Calculated properties

crystal, symmetry, case, functional, result, measured
hexagonal tantalum disilicide, -, -, SCAN+rVV10, mean atomic volume 14.2 Å³/atom, volume = 14.47 Å³/atom (diffraction)
orthorhombic intermetallic NbMo₂, Cmcm, 6 GPa, HISS+SOC, calculated band-gap energy 0.00 eV, -